Na3CrCl6 in P-31c; r2SCAN; volume 24.1 Å³/atom
rhombohedral Bi2Te3 in R-3m, #166; r²SCAN+rVV10; volume 35.1 Å³/atom; vs experiment: volume 33.95 Å³/atom (diffraction)
Ta2Os2Ga in R-3m, #166; r2SCAN; volume 15.5 Å³/atom
Mg2PtGe in P6_3/mmc, #194; r²SCAN+rVV10; volume 17.7 Å³/atom
LiLuTeSe in P-3m1, #164; r²SCAN+rVV10; volume 24.5 Å³/atom
Ca2AuSb in Fm-3m, #225; r2SCAN; volume 26.3 Å³/atom
CdGeO3 ilmenite; PBE; volume 11.8 Å³/atom; vs experiment: CdGeO3 (C2/c): volume 13.41 Å³/atom (diffraction)
Pb(BF4)F in P-42_1m, #113; r2SCAN; volume 14.3 Å³/atom